Simulation summary

Crystal, Space group, System, Functional, Remark, Result, experimental value
V2SSe3, -, "sheet, on the lattice of W2SSe3", PW91, -, net spin moment 0.27 μ_B/atom, -
Ruddlesden–Popper Sr3Ti2O7, -, -, rigid-ion Morse (force field), -, mean atomic volume 13.1 Å³/atom, volume = 12.92 Å³/atom (diffraction)
VS2 (vanadium(IV) sulfide), P-3m1, -, LDA, without LO-TO splitting, maximum zone-center phonon frequency (no LO-TO splitting) 451 1/cm, "highest zone-centre phonon = 390 cm⁻¹ (powder, 5 K, far-infrared absorption in a CsI pellet)"
In3Al2As4P, R3m, -, GGA-PBE, -, "density 4.580 g/cc; ⟨dNN⟩ 2.524 Å; cell parameter a 4.212 Å; lattice parameter c 51.62 Å; ⟨dNN⟩ (P site, 4-fold coordination) 2.530 Å", -
β-quartz silicon(IV) oxide, -, uniaxially strained by +1% along [0001], GGA-PBEsol, -, theoretical minimum direct energy gap 5.695 eV, "unstrained SiO2 (P42/mnm): optical gap = 8.75 eV (single crystal, 290 K, optical absorption threshold)"
Na2LuAgI6, Fm-3m, -, GGA-PBEsol, -, mean atomic volume 39.7 Å³/atom, -
SnGe6C, P3m1, -, LDA, doubtful: it includes the strain energy of another functional's geometry, formation energy per atom 0.28 eV/atom, -
tetragonal SrC2, I4/mmm, +3% uniaxial strain along [110], PET-OMAD-S (machine-learned potential), -, lowest Γ-point phonon frequency excluding acoustic modes (imaginary reported as negative) 138.9 1/cm, -
LaPt2Si, R-3m, lattice parameters set to LaNi2Si values, GGA-PBE, -, density of states within about 0.2 eV of the Fermi energy 0.450 states/eV per atom; average Fermi velocity 6.497 10⁵ m/s, -
Ti3ZrO8, Cmmm, lattice parameters set to Hf3ZrO8 values, r²SCAN, -, "⟨dNN⟩ 2.161 Å; ⟨dNN⟩ (Ti site, 8-fold coordination) 2.170 Å", -
Mg6BSi2, P-62m, -, GGA-PBE, -, density 2.203 g/cc; ⟨dNN⟩ 2.638 Å; cell parameter a 7.066 Å; lattice parameter c 3.710 Å; mean radius of the first coordination shell around the magnesium site 2.907 Å, -
Si2CGe, Pmn21, -1.5% equibiaxial strain in (001), GGA-PBE, -, cell parameter a 3.386 Å; cell length b 7.060 Å; lattice parameter c 4.963 Å; density 3.942 g/cc; ⟨dNN⟩ 2.019 Å; distance from carbon to the closest atom in its first coordination shell 1.907 Å, -